## AlAu$_{5}$ (#155)
DFT-PBEsol results
computed bandgap energy: 0.00 eV

## PdSe (#225)
DFT-PBEsol results
density of states within about 0.2 eV of the Fermi energy: 0.595 states/eV per atom
Fermi-surface average of v$_{F}$: 9.332 10⁵ m/s

## AlN$_{2}$Y (#156), -1.6% biaxial strain in the (0001) plane
DFT-PBEsol results
strain energy: 4.209 meV atom⁻¹
avg. in-plane stress (+ = tension): -2.908 GPa

## BiHfLiO$_{6}$Sr (#216)
optB88-vdW results
conduction-band effective mass: 0.36 m_0

## Cs$_{2}$MnS$_{2}$ (#72)
DFT-r2SCAN results
average volume per atom: 33.5 Å³/atom
observed: volume = 33.54 Å³/atom (diffraction)

## VNbN2 (P3m1), at 1.5 GPa
CHGNet 0.3.0 (machine-learned potential) results
remark: doubtful: it relaxed to a cell whose proportions differ from the given one's by over 8%
average volume per atom: 12.0 Å³/atom

## lonsdaleite (C) (P63/mmc), -0.8% biaxial strain in the (0001) plane
DFT-PBE results
conduction-band effective mass: 0.38 m_0
observed: unstrained C (diamond, Fd-3m): electron mass = 0.386 m_e (single crystal, conductivity, time-resolved cyclotron resonance)

## wurtzite CdTe
DFT-PBE results
average volume per atom: 36.4 Å³/atom
observed: CdTe (F-43m): volume = 34.01 Å³/atom (diffraction)

## Li2AuGe (F-43m)
DFT-r2SCAN results
formation energy per atom: -0.50 eV atom⁻¹

## Heusler Ag$_{2}$LiSn
DFT-PBEsol results
D$_{calc}$: 8.077 g/cm3
average distance from each atom to its closest neighbor: 2.835 Å
unit-cell edge length a: 6.548 Å
⟨d⟩ from the Ag site to its 8 NNs: 2.835 Å
observed: a = 6.592 Å (X-ray diffraction)

## Al$_{3}$GaN$_{4}$ (#215), at 12 GPa
DFT-HSE06 results
computed smallest valence-to-conduction band gap at the same k-point: 4.709 eV
observed: Al0.75Ga0.25N (alloy, wurtzite, P63mc): band gap = 5.25 eV (film, 300 K, deep-UV photoluminescence)

## FeInMo (#107)
DFT-PBEsol results
density of states within about 0.2 eV of the Fermi energy: 0.860 states/eV per atom
Fermi-surface average of v$_{F}$: 2.745 10⁵ m/s
spin polarization ratio near the Fermi energy: 16.61 %
maximum spin magnetic moment on a single atom: 1.201 Bohr magnetons